Compound, Symmetry, Theory, Remark, V/N [Å^3/atom], experiment
Sr8Ag, I4/mmm, MACE-MPA-0 (machine-learned potential), -, 49, -
Al3B5N5P3, Cm, r²SCAN+D3(BJ)-ATM, -, 11, -
HfLa6Sc2, Immm, DFT-r2SCAN, -, 32, -
Si5Sn3Y4, C2, PET-OMAD-S (machine-learned potential), -, 22, -
I3Li2Tl, P-4m2, MACE-MPA-0 (machine-learned potential), -, 36, -
SbSc5Se5, C2/m, DFT-PBEsol, -, 22, -
Cl3InK2, Immm, DFT (LDA), -, 29, -
beta-GeN2Sr2, -, PET-OMAD-S (machine-learned potential), -, 18, GeN2Sr2 (P42/mbc): volume 18.74 Å³/atom (diffraction)
CdS, R3m, DFT-PBEsol, -, 25, CdS (F-43m): volume 24.81 Å³/atom (diffraction)
CoTa5, Cmmm, PET-OMat-S (machine-learned potential), -, 17, -
K2MgZrS4, P2/m, PET-MAD-S 1.6 (machine-learned potential), -, 23, -
Hf3In3Rh2, P-62m, PET-OMat-S (machine-learned potential), -, 20, -
PtSeSn, Pca2_1, PET-OMat-S (machine-learned potential), -, 21, -
Ba2F12HfZr, C222, DFT-PBEsol, -, 15, -
Te2W, P-6m2, r²SCAN+rVV10, -, 26, -
MgIrLiZn, F222, PET-OMAD-S (machine-learned potential), -, 14, -
In2LaYZn2, P-3m1, DFT-PBEsol, -, 23, -
Ge2P3SbZn2, C2, DFT-HSE06, -, 22, -
La8Pt2S3Se2Te, C2/m, DFT-r2SCAN, -, 28, -
AsS6SbSc2, Pm, HSE06+D3(BJ), -, 21, -
MgSc2Si2, P4/mbm, WC, -, 18, -
BaGe2, P6/mmm, MACE-MPA-0 (machine-learned potential), -, 29, BaGe2 (I41/amd): volume 27.76 Å³/atom (diffraction)
LaPdSi, I4_1md, PET-OMAD-S (machine-learned potential), -, 22, -
ZrNi2, I4/mmm, PET-OMat-S (machine-learned potential), -, 14, ZrNi2 (Fd-3m): volume 13.78 Å³/atom (diffraction)
Ge8NbNi4TaZr2, I4mm, DFT-PBEsol, -, 15, -
Cd4S2Te3Zn, Cm, DFT-r2SCAN, -, 29, -
CoFe3Mo, P1, DFT-r2SCAN, doubtful, 12, -
GeSiSn2, P2_1/m, DFT-PBEsol, -, 28, -
CaMgAgGaSe4, I-4, PET-OMat-S (machine-learned potential), -, 28, -
Ag7La2Zn, Amm2, PET-OMat-S (machine-learned potential), -, 23, -
AlO6ScY2, P2_1/c, MACE-MPA-0 (machine-learned potential), -, 12, -
TiRhCoZn, F-43m, DFT-PBEsol, -, 13, -